Measurements on unstrained MgO (Fm-3m) find a volume of 9.34 Å³/atom (diffraction). Within DFT (PBE), MgO [P4₂/mnm] (-2% uniaxial strain along [001]) is found to have a cell volume per atom of 12.7 A^3/atom. CoPd [R3̄m] was studied in DFT (PBEsol) (remark: not the ground state), where its cell volume per atom equals 12.7 A^3/atom. PbSi2CGe2 [P3m1] (-0.8% biaxial strain in the (0001) plane) was studied in rVV10, where its cell volume per atom equals 19.3 A^3/atom. In experiments on unstrained AuAl2 (Fm-3m), the volume is 18.00 Å³/atom (diffraction). purple plague (AuAl2) [Fm-3m] (-0.5% uniaxial strain along [111]) was studied in PET-OMAD-S (machine-learned potential), where its cell volume per atom equals 18.0 A^3/atom. Within MS2, CNTiW [R3m] (at 3 GPa) is found to have a cell volume per atom of 9.9 A^3/atom. InGa3Te4 [P3m1] (+1% biaxial strain in the (0001) plane) was studied in MACE-MPA-0+D3(BJ) (machine-learned potential), where its cell volume per atom equals 31.0 A^3/atom. Within PET-OMAD-S (machine-learned potential), MgO₄Zn₃ [P3m1] (+1.2% biaxial strain in the (0001) plane) is found to have a cell volume per atom of 12.0 A^3/atom. Experimentally, FeP (Pnma) has a volume of 11.80 Å³/atom (diffraction). MnP-type FeP [Pnma] was studied in DFT (LDA), where its cell volume per atom equals 10.8 A^3/atom.